First-principles data

## Co2Pd2Cu (I4mm)
HSE results
remark: doubtful: it includes the strain energy of another functional's geometry
heat of formation: -0.06 eV/atom

## KLiCrO4 (I-4), +2% biaxial strain in the (001) plane
GGA-PBEsol results
CBM effective mass: 4.24 m_e

## Ba2PdSe (R-3m)
RPA@r²SCAN results
heat of formation: -1.40 eV/atom

## SrCaPt6Al4 (P6/mmm)
HSE results
remark: without LO-TO splitting
highest optical phonon frequency at Γ: 427 cm⁻¹

## VNiSb (P63/mmc)
r²SCAN results
electronic density of states near the Fermi level (within about 0.4 eV): 0.757 states/eV per atom
DOS spin polarization near E_F: 6.29 %
maximum local spin moment: 1.629 μ_B

## BaPtCdGa2 (I-4m2), -1.5% uniaxial strain along [110]
MACE-MPA-0 (machine-learned potential) results
volume: 23.4 Å^3/atom

## Pb2RuTaO6 (P4/mmm), -1% biaxial strain in the (110) plane
GGA-PBEsol results
volume: 12.6 Å^3/atom

## Sr8AuN4 (R-3m)
r²SCAN results
lattice parameter a: 7.718 angstrom
unit-cell parameter c: 21.64 angstrom
ρ: 4.257 g/cc
mean nearest-neighbor separation: 2.652 angstrom

## MgGeP2 (I-42d), at 3 GPa
HSE results
calculated bandgap energy: 2.00 eV
measured: MgGeP2 (sphalerite, F-43m) at ambient pressure: band gap = 2.0 eV

## TaNbPd3 (P4mm)
vdW-DF-C09 results
electronic density of states near the Fermi level (within about 0.2 eV): 0.723 states/eV per atom

## Mg4ZnSSe4 (P1), -3% uniaxial strain along [001]
GGA-PBEsol results
CBM effective mass: 0.18 m_e

## Ti3PtB4 (Pmmm)
GGA-PBEsol results
heat of formation: -1.04 eV/atom

## TaS2 (R-3m), +2.4% uniaxial strain along [11-20]
rev-vdW-DF2 results
volume: 19.6 Å^3/atom
measured: unstrained TaS2 (Fmm2): volume = 35.06 Å³/atom (diffraction)

## MgPd4Cu4 (I4/mmm)
vdW-DF2 results
electronic density of states near the Fermi level (within about 0.2 eV): 0.335 states/eV per atom

## MgHfRh4Zn2 (P4/mmm), P4/mmm order with 33% unlike pairs
r²SCAN results
calculated bandgap energy: 0.00 eV

## NaMnO2 (P2/c)
r²SCAN results
maximum local spin moment: 3.618 μ_B
measured: NaMnO2 (C2/m): ordered moment = 2.92 μB (for Mn, neutron powder diffraction)

## LiAgGaBO4 (I-4)
SevenNet-l3i5 (machine-learned potential) results
modulus of rigidity (Hill average): 43.92 GPa
Hill-averaged Young's modulus: 116.9 GPa
stiffness matrix element C11: 178.2 GPa
stiffness matrix element C12: 100.9 GPa
stiffness matrix element C13: 92.55 GPa
stiffness matrix element C33: 127.8 GPa

## Cd2Sn2HgTe5 (Cm)
HSE results
electronic density of states near the Fermi level (within about 0.2 eV): 0.211 states/eV per atom

## CuAgCrO4 (I-4)
vdW-DF-C09 results
CBM effective mass: 0.75 m_e

## C3H5P3O8 (Cmc21)
HSE06+D3(BJ) results
CBM effective mass: 2.04 m_e

## Mg2LaSi2 (P4/mmm)
vdW-DF2 results
volume: 22.9 Å^3/atom

## Ta2MoSi2C5 (P3m1), P3m1 order with 36% unlike pairs
GGA-PBEsol results
heat of formation: 0.14 eV/atom

## V2CS (P63/mmc)
r²SCAN results
volume: 11.2 Å^3/atom

## Co2FeB2 (P4/mbm)
LAK results
remark: doubtful: it relaxed to a cell whose proportions differ from the given one's by over 8%
magnetic moment per atom: 1.15 μB/atom

## Cr2PdTe6 (P-31m), -0.5% uniaxial strain along [11-20]
r²SCAN+rVV10 results
electronic density of states near the Fermi level (within about 0.2 eV): 0.374 states/eV per atom
DOS spin polarization near E_F: 21.07 %
maximum local spin moment: 3.102 μ_B
strain energy: 0.098 meV/atom
tension-positive uniaxial stress: -0.223 GPa

## HfSiO4 (F-43m), +2.4% uniaxial strain along [110], other dimensions held
r²SCAN results
strain energy: 6.153 meV/atom
tension-positive uniaxial stress: 3.564 GPa

## Ru5Pt2Si2Ge2 (P3m1)
r²SCAN results
lattice parameter a: 4.071 angstrom
unit-cell parameter c: 11.38 angstrom
ρ: 11.15 g/cc
mean nearest-neighbor separation: 2.481 angstrom
minimum first-shell coordination distance d_min of Pt: 2.530 angstrom
maximum first-shell bond length around platinum: 3.245 angstrom

## Zr2WTe6 (C2/m)
rev-vdW-DF2 results
ρ: 7.487 g/cc
mean nearest-neighbor separation: 2.827 angstrom
lattice parameter a: 15.08 angstrom
unit-cell edge length b: 3.767 angstrom
unit-cell parameter c: 9.426 angstrom
lattice angle β of the conventional cell: 110.3 deg

## H3PO4 (Cm)
HSE06+D3 results
calculated minimum direct band gap: 8.200 eV

## Sn3GeO8 (Pmmm), +0.5% biaxial strain in the (010) plane
GGA-PBEsol results
harmonic mean of the directional hole effective masses: 1.544 m_e
strain energy: 0.729 meV/atom
mean in-plane normal stress in the tension-positive convention: 2.428 GPa

## Hg2SeTe (P-4m2)
r²SCAN results
ρ: 7.744 g/cc
mean nearest-neighbor separation: 2.740 angstrom

## orthorhombic LaInO3, -1.2% biaxial strain in the (001) plane
r²SCAN results
calculated bandgap energy: 3.58 eV